First-principles data

Q: What does DFT-PBEsol give for monoclinic HfO4Sn (P21/c) (+2% uniaxial strain along [001])?
A: The frequency of the lowest Γ-point optical mode (negative values denote imaginary frequencies) is 89.73 cm⁻¹, the one-third of the trace of the high-frequency dielectric tensor is 4.605 and the polarization-averaged long-wavelength refractive index is 2.146.

In experiments on Cl6Cs2Pt (Fm-3m), the optical gap is 2.16 eV (powder).
Q: What does DFT-PBEsol give for vacancy-ordered double perovskite Cl6Cs2Pt?
A: The computed Eg is 1.93 eV.